DFT results

| Formula | Space group | System | Theory | Remark | Result | measured |
|---|---|---|---|---|---|---|
| ThO2 | Fm-3m | - | r2SCAN+D3(BJ)-ATM | - | direction-averaged hole mass m_h (harmonic mean) 1.226 mₑ | - |
| BaIn2Te4 | - | sheet | r²SCAN | - | ionization potential (IP) 5.98 eV | - |
| PdTe2 | Pa-3 | - | r2SCAN+rVV10 | without LO-TO splitting | ω_max(Γ) 158 cm-1 | - |
| Ga4Al2P3As3 | P3m1 | -1% uniaxial strain along [11-20] | r²SCAN | doubtful | electron effective mass m* 0.29 mₑ | - |
| TaNbP2 | Imm2 | +0.5% uniaxial strain along [100] | MACE-MPA-0 (machine-learned potential) | without LO-TO splitting | ω_max(Γ) 308 cm-1 | - |
| Mg5SSe4 | I-4m2 | - | GGA-PBEsol | - | formation energy from the elements -1.25 eV per atom | - |
| V2SbTe | P-6m2 | - | DFT-LDA | not the ground state | D(E) averaged from about 0.2 eV below to about 0.2 eV above E_F 0.915 states/eV per atom; mean Fermi speed 2.039 10⁵ m/s; spin polarization around the Fermi energy 34.84 %; highest spin magnetic moment among all atomic sites 1.277 μB | - |
| MgCd2BeTe4 | Cm | - | PBE0@PBE | - | calculated band gap 2.73 eV | - |
| Ga5Al2P2As5 | R3m | - | GGA-PBE | - | formation energy from the elements -0.41 eV per atom | - |
| CdHgZnSe3 | P3m1 | - | PET-OMat-S (machine-learned potential) | - | G_VRH 17.69 GPa; Young's modulus E in the Hill approximation 47.03 GPa; c11 71.46 GPa; c12 32.09 GPa; c13 30.54 GPa; c33 84.32 GPa | - |
| Mo4GaSe4S4 | Cm | - | HSE | - | net magnetic moment μ 0.08 Bohr magnetons per atom | - |
| chromite (FeCr2O4) | - | - | r²SCAN | - | volume 10.4 Å³/atom | volume 10.50 Å³/atom (diffraction) |
| BiTeI | P21/c | on the lattice of AuTeI | PBE+D3(BJ) | - | average nearest-neighbor distance 2.953 Å; Bi-site bond length averaged over the 4 nearest neighbours 3.029 Å | - |
| Ru4GeV | P-6 | - | GGA-PBEsol | - | D(E) averaged from about 0.4 eV below to about 0.4 eV above E_F 0.816 states/eV per atom | - |
| MgZnGa4O8 | F-43m | - | GGA-PBEsol | - | electron effective mass m* 0.26 mₑ | - |
| In2SeS | P-3m1 | - | MACE-MPA-0+D3(BJ) (machine-learned potential) | - | formation energy from the elements -0.55 eV per atom | - |
| HfRuN2 | P-6m2 | - | PET-OMat-S (machine-learned potential) | - | volume 11.2 Å³/atom | - |
| SnSiS4 | P3m1 | - | GGA-PBE | - | direction-averaged hole mass m_h (harmonic mean) 0.640 mₑ | - |
| SrSnO3 | Imma | - | r²SCAN | doubtful: it includes the strain energy of another functional's geometry | formation energy from the elements -2.47 eV per atom | - |
| W3GeSi5 | Cm | - | GGA-PBE | - | volume 13.9 Å³/atom | - |
| LaZn2 | P6/mmm | +0.75% shear strain between [1-100] and [0001] | PBE+D3(BJ) | - | D(E) averaged from about 0.2 eV below to about 0.2 eV above E_F 0.829 states/eV per atom; mean Fermi speed 4.009 10⁵ m/s | - |
| FePtNi6 | Fm-3m | -3% uniaxial strain along [111] | GGA-PBEsol | - | a-axis lattice constant 7.068 Å; mass per unit volume 11.36 g/cm^3; average nearest-neighbor distance 2.467 Å; smallest first-neighbour distance of nickel 2.467 Å; longest Ni–X distance (X = first-shell neighbor) 2.530 Å; average Poisson strain 0.811 % | - |
| Rb2AuInBr6 | Fm-3m | - | PET-OMAD-S (machine-learned potential) | - | volume 31.9 Å³/atom | - |
| Gd2S3-type Sc2O3 | Pnma | - | GGA-PBE | - | electron effective mass m* 0.94 mₑ | - |
| Ca2HfZrO6 | P4/mmm | - | r²SCAN | doubtful | direction-averaged hole mass m_h (harmonic mean) 1.317 mₑ | - |
| TaGe | P63/mmc | - | r²SCAN | - | volume 16.8 Å³/atom | - |
| HfSnSe4 | - | sheet | DFT-LDA | - | D(E) averaged from about 0.2 eV below to about 0.2 eV above E_F 0.205 states/eV per atom | - |
| SnNbGe2 | P3m1 | - | GGA-PBE | - | formation energy from the elements 0.51 eV per atom | - |
| trigonal Te | P3121 | +1.5% biaxial strain in the (0001) plane | PBEsol+D3 | without LO-TO splitting | ω_max(Γ) 122 cm-1 | unstrained Te (P3221): highest zone-centre phonon 141 cm⁻¹ (Raman at room temperature) |
| Pb4S2SeTe | P3m1 | - | HSE | - | calculated band gap 1.37 eV | - |
| Ti8C5 | R-3m | at 8 GPa | rSCAN | - | D(E) averaged from about 0.4 eV below to about 0.4 eV above E_F 0.458 states/eV per atom | - |
| FePSe3 | R-3 | - | vdW-DF-cx | doubtful | D(E) averaged from about 0.2 eV below to about 0.2 eV above E_F 0.642 states/eV per atom | - |